Computed values

* trigonal ScBiO₃ in P3m1: DFT-PBE volume per atom 13.8 Å^3/atom; vs expt.: ScBiO3 (C2): volume 13.73 Å³/atom (diffraction)
* monoclinic HfCl₄ in P2/c: PBE+D3(BJ) volume per atom 27.3 Å^3/atom; vs expt.: volume 27.35 Å³/atom (diffraction)
* tetragonal Ta₃CaPb₂O₉ in P4/mmm, +0.5% biaxial strain in the (001) plane: PET-MAD-S 1.6 (machine-learned potential) volume per atom 13.3 Å^3/atom
* Na2Mn2CS in P4mm: SevenNet-l3i5 (machine-learned potential) (remark: doubtful: it relaxed to a cell whose proportions differ from the given one's by over 8%) volume per atom 19.1 Å^3/atom
* trigonal Mo₂N in P-3m1: DFT-PBE volume per atom 12.3 Å^3/atom; vs expt.: Mo2N (I41/amd): volume 11.76 Å³/atom (diffraction)
* GaInAsSb in R3m: DFT (LDA) volume per atom 27.6 Å^3/atom
* tetragonal CdLi₂SiS₄ in I-4, -1% uniaxial strain along [001]: DFT-r2SCAN volume per atom 20.9 Å^3/atom
* Co2GeO4 in Fd-3m: DFT-r2SCAN volume per atom 10.1 Å^3/atom
* half-Heusler PdScSb: SevenNet-l3i5+D3(BJ) (machine-learned potential) volume per atom 20.8 Å^3/atom
* monoclinic MoW₂GeSi₅ in Cm, -1.5% uniaxial strain along [001]: optB88-vdW volume per atom 14.0 Å^3/atom
* Na2ClBr in R-3m, -1% biaxial strain in the (10-10) plane: DFT-PBE volume per atom 24.8 Å^3/atom
* hexagonal MnTe in P6₃/mmc: SevenNet-l3i5 (machine-learned potential) volume per atom 17.3 Å^3/atom; vs expt.: MnTe (Fm-3m): volume 26.73 Å³/atom (diffraction)
* 19H-SiC, +1% biaxial strain in the (10-10) plane: DFT-PBE volume per atom 10.7 Å^3/atom; vs expt.: unstrained SiC (P3m1): volume 10.34 Å³/atom (diffraction)
* GeSiO4 in Cmmm, +3% uniaxial strain along [100]: DFT-r2SCAN volume per atom 8.7 Å^3/atom
* hexagonal BiCd₂Br in P-6m2: PET-OMat-S (machine-learned potential) volume per atom 30.9 Å^3/atom
* orthorhombic Cd₂CaS₃ in Cmmm: DFT-PBEsol volume per atom 23.5 Å^3/atom